Relaxed structures from a DFT study of interstitial Ti in InAs (F-43m)

They can include metastable forms and reference structures, such as a clean host or a free molecule. Learned potentials proposed many of the starting structures, and made any amorphous part.

A periodic cell (27 As, 27 In and 1 Ti atoms, charge +1, net moment 3 μB), relaxed in DD-RSH-CAM with forces of up to 0.19 eV/Å left:
55
Lattice="9.1235 0 -9.1235 0 9.1235 -9.1235 9.1235 9.1235 0" pbc="T T T"
In 9.095 9.162 -18.172
As 13.714 13.655 -16.755
As 10.679 10.65 -16.71
As 16.703 16.722 -16.703
In 9.117 6.085 -15.199
As 10.646 7.586 -13.685
As 13.707 10.617 -13.698
As 7.623 10.657 -13.666
As 16.756 13.648 -13.693
As 10.658 13.679 -13.662
As 13.735 16.735 -13.722
In 6.191 6.088 -12.184
In 9.13 9.102 -12.172
In 12.17 12.047 -12.159
Ti 12.175 15.22 -12.202
As 13.689 7.587 -10.652
As 4.582 10.637 -10.651
As 16.741 10.629 -10.657
As 10.66 4.551 -10.648
As 7.626 7.604 -10.623
As 10.63 10.608 -10.628
As 7.592 13.669 -10.637
As 13.686 13.669 -10.647
As 10.602 16.753 -10.611
In 6.12 3.02 -9.116
In 3.043 6.075 -9.052
In 9.144 6.063 -9.131
In 6.087 9.12 -9.126
In 12.174 9.095 -9.133
In 3.057 12.155 -9.142
In 9.122 12.155 -9.129
As 7.614 4.563 -7.608
As 4.577 7.608 -7.597
As 10.636 7.603 -7.614
As 7.604 10.638 -7.608
As 13.66 10.66 -7.631
As 10.615 13.678 -7.602
In 12.197 6.083 -6.183
In 6.104 0.083 -6.115
In 9.123 3.032 -6.097
In 3.035 3.057 -6.093
In 6.076 6.065 -6.09
In 3.043 9.1 -6.071
In 9.125 9.122 -6.088
In 6.09 12.156 -6.083
As 4.558 4.556 -4.572
As 7.581 7.612 -4.592
As 10.644 10.645 -4.589
In 6.074 3.048 -3.051
In 3.018 0.055 -3.03
In 0.028 3.028 -3.036
In 3.047 6.073 -3.046
In 9.028 6.107 -3.032
In 6.085 9.109 -3.034
In 6.089 6.085 -0.006

A periodic cell (27 As, 27 In and 1 Ti atoms, charge +2), relaxed in DD-RSH-CAM with forces of up to 0.13 eV/Å left:
55
Lattice="9.1235 0 -9.1235 0 9.1235 -9.1235 9.1235 9.1235 0" pbc="T T T"
As 13.715 13.657 -16.759
As 10.679 10.667 -16.714
As 16.734 16.733 -16.73
In 9.13 6.1 -15.206
As 10.649 7.593 -13.686
As 13.724 10.589 -13.725
As 7.622 10.666 -13.665
As 16.757 13.658 -13.713
As 13.686 16.66 -13.694
As 10.742 13.708 -13.595
In 6.226 6.079 -12.178
In 9.122 9.103 -12.184
In 12.174 11.95 -12.173
Ti 12.17 15.206 -12.168
As 10.656 4.561 -10.656
As 16.718 10.665 -10.667
As 13.603 13.689 -10.739
As 10.637 16.657 -10.655
As 7.621 7.61 -10.624
As 13.692 7.595 -10.648
As 4.583 10.637 -10.629
As 10.62 10.592 -10.619
As 7.576 13.652 -10.624
In 9.097 0.092 -9.082
In 6.104 3.053 -9.1
In 9.137 6.061 -9.138
In 15.213 6.101 -9.127
In 6.096 9.122 -9.115
In 12.19 9.105 -9.122
In 9.132 12.162 -9.128
In 3.031 6.077 -8.989
As 7.611 4.579 -7.603
As 4.59 7.605 -7.593
As 10.623 7.611 -7.625
As 7.611 10.646 -7.608
As 13.665 10.664 -7.614
As 10.625 13.656 -7.578
In 12.184 6.082 -6.233
In 6.131 0.088 -6.124
In 3.048 3.043 -6.062
In 9.123 3.058 -6.096
In 6.074 6.056 -6.075
In 3.029 9.097 -6.092
In 9.121 9.122 -6.091
In 6.09 12.162 -6.088
As 4.556 4.559 -4.554
As 7.589 7.607 -4.592
As 10.629 10.64 -4.578
In 3.045 0.095 -3.042
In 0.02 3.046 -3.037
In 6.066 3.039 -3.05
In 3.047 6.087 -3.041
In 8.979 6.076 -3.032
In 6.096 9.103 -3.026
In 3.044 3.045 -0.023

A periodic cell (27 As, 27 In and 1 Ti atoms, charge +2, net moment 2 μB), relaxed in DD-RSH-CAM:
55
Lattice="9.1235 0 -9.1235 0 9.1235 -9.1235 9.1235 9.1235 0" pbc="T T T"
As 13.712 13.654 -16.759
As 10.688 10.653 -16.718
As 16.733 16.727 -16.729
In 9.132 6.094 -15.206
As 10.65 7.588 -13.687
As 13.718 10.595 -13.719
As 7.623 10.656 -13.654
As 10.674 13.677 -13.663
As 16.761 13.652 -13.712
As 13.712 16.725 -13.714
In 6.214 6.089 -12.199
In 9.13 9.094 -12.179
In 12.176 11.985 -12.168
Ti 12.169 15.194 -12.169
As 10.657 4.561 -10.656
As 16.716 10.658 -10.678
As 13.668 13.669 -10.672
As 7.616 7.607 -10.627
As 13.69 7.59 -10.649
As 4.582 10.636 -10.63
As 10.623 10.597 -10.624
As 7.578 13.651 -10.625
As 10.621 16.722 -10.624
In 9.084 0.092 -9.078
In 6.121 3.025 -9.083
In 9.144 6.069 -9.145
In 15.211 6.096 -9.128
In 6.095 9.123 -9.117
In 12.183 9.097 -9.13
In 9.13 12.159 -9.127
In 3.012 6.091 -9
As 7.61 4.593 -7.604
As 4.587 7.605 -7.597
As 10.627 7.609 -7.621
As 7.609 10.643 -7.606
As 13.655 10.653 -7.615
As 10.627 13.651 -7.578
In 12.203 6.097 -6.217
In 6.137 0.089 -6.13
In 3.046 3.042 -6.06
In 9.1 3.023 -6.12
In 6.068 6.066 -6.068
In 3.036 9.091 -6.083
In 9.123 9.122 -6.091
In 6.09 12.159 -6.087
As 4.555 4.559 -4.554
As 7.594 7.607 -4.588
As 10.63 10.638 -4.58
In 3.043 0.092 -3.043
In 0.026 3.044 -3.04
In 6.063 3.041 -3.046
In 3.047 6.085 -3.042
In 8.997 6.092 -3.013
In 6.088 9.097 -3.031
In 3.045 3.044 -0.028

A periodic cell (27 As and 27 In atoms), relaxed in HSE06 with forces of up to 0.12 eV/Å left:
54
Lattice="9.1235 0 -9.1235 0 9.1235 -9.1235 9.1235 9.1235 0" pbc="T T T"
As 10.641 10.649 -16.717
As 13.694 13.684 -16.735
As 16.721 16.737 -16.727
In 12.16 9.133 -15.195
In 15.202 12.176 -15.197
In 12.18 15.212 -15.206
In 18.24 15.214 -15.209
As 10.641 7.601 -13.685
As 7.609 10.649 -13.682
As 13.68 10.653 -13.68
As 10.642 13.705 -13.682
As 16.724 13.692 -13.682
As 13.696 16.742 -13.684
In 9.129 3.056 -12.158
In 6.092 6.093 -12.163
In 12.166 6.093 -12.158
In 3.048 9.127 -12.154
In 9.133 9.134 -12.164
In 15.211 9.154 -12.151
In 6.087 12.161 -12.156
In 12.159 12.188 -12.166
In 9.118 15.213 -12.145
As 10.655 4.566 -10.635
As 7.615 7.608 -10.643
As 13.681 7.624 -10.642
As 4.574 10.645 -10.628
As 10.646 10.653 -10.643
As 16.725 10.672 -10.633
As 7.591 13.684 -10.629
As 13.678 13.707 -10.648
As 10.64 16.743 -10.63
In 9.116 0.018 -9.122
In 6.084 3.083 -9.117
In 3.038 6.094 -9.111
In 9.144 6.1 -9.117
In 15.199 6.101 -9.125
In 6.088 9.114 -9.116
In 12.175 9.155 -9.11
In 3.045 12.159 -9.116
In 9.13 12.177 -9.122
As 7.607 4.594 -7.595
As 4.559 7.609 -7.589
As 10.653 7.621 -7.588
As 7.593 10.662 -7.609
As 13.693 10.674 -7.597
As 10.645 13.694 -7.6
In 6.081 0.019 -6.082
In 3.043 3.058 -6.071
In 9.124 3.062 -6.079
In 6.084 6.1 -6.06
In 9.122 9.16 -6.081
As 7.613 7.623 -4.552
As 4.567 4.567 -4.546
As 10.655 10.656 -4.546
